DFT results

GGA-PBEsol predicts that Mn substituting for Al in V2AlC MAX phase (P63/mmc) (1 in 8) has a density of states within about 0.4 eV of the Fermi level of 0.580 states/eV per atom, a spin polarisation near the Fermi level of -1.25 %, a net spin moment of the cell of 2.178 μB and a largest spin moment on one atom of 2.866 μB. LDA predicts that a (100)-oriented surface of tetragonal KHI2 (I4/mcm, no. 140) (11.8 Å slab) (remark: doubtful: it includes the strain energy of another functional's geometry) has a surface energy of 0.16 J/m2. GGA-PBEsol predicts that a La dopant on a Sr site in tetragonal Sr2NiTaO6 (I4/m, no. 87) (1 out of 8) has a substitution energy of -2.18 eV. GGA-PBEsol gives a (100)-oriented surface of tetragonal CdIn2GeAs4 (I-42m, no. 121) (6.0 Å slab) an electron affinity of 4.39 eV. sX-LDA predicts that the (001) surface of BaIn2Ir4Sn4 (I-42m) (9.6 Å film) has a calculated band gap of 0.00 eV. GGA-PBEsol gives a neutral F interstitial in cubic Hg3S2F2 (I2_13, no. 199) (28-atom supercell) a net spin moment of the cell of 1 μB and a largest spin moment on one atom of 0.317 μB. r²SCAN+D3(BJ) gives rhombohedral SiSbSe3 (R-3, no. 148) a calculated smallest direct gap of 0.761 eV. MACE-MPA-0 (machine-learned potential) gives monoclinic K4TlInCl6 (C2/m, no. 12) a bulk modulus of 17 GPa. WC predicts that an In dopant on a Si site in β-Lu2Si2O7 (1 out of 8) has a calculated widest gap near the Fermi level of 4.066 eV and a calculated gap between filled and empty levels of 0.049 eV. In the lab, undoped Lu2Si2O7 (C2/m) shows an optical gap of 7.15 eV (10 K, exciton peak in synchrotron VUV luminescence excitation). HSE06 predicts that a Ca dopant on a La site (site 2 of 2) in rhombohedral La6IrCoPt2 (R3, no. 146) (1 out of 24) has a density of states within about 0.4 eV of the Fermi level of 0.600 states/eV per atom. LDA predicts that monoclinic IrRh5Al6 (C2/m, no. 12) has a density of states within about 0.4 eV of the Fermi level of 0.342 states/eV per atom. GGA-PBEsol predicts that ScInZnSe3 (Cmcm) (remark: without LO-TO splitting) has a highest zone-center phonon frequency of 259 cm-1. HSE06 predicts that the (110) surface of ZrTi2V2N5 (I4/mmm) (8.5 Å film) (remark: doubtful: it includes the strain energy of another functional's geometry) has a surface energy of 1.10 J/m2. LDA gives Sc substituting for V in MgV2O6 (C2/m) (1 in 6) (remark: doubtful: the run may have ended in a false, metastable or unconverged electronic or spin state) a net spin moment of the cell of 0.000 μB and a largest spin moment on one atom of 0.000 μB. GGA-PBEsol predicts that a (110)-oriented surface of monoclinic TiTa2C2 (C2/c, no. 15) (17.7 Å slab) has a density of states within about 0.2 eV of the Fermi level of 0.507 states/eV per atom. GGA-PBEsol gives orthorhombic Y2O (Fddd, no. 70) a density of states within about 0.4 eV of the Fermi level of 0.688 states/eV per atom.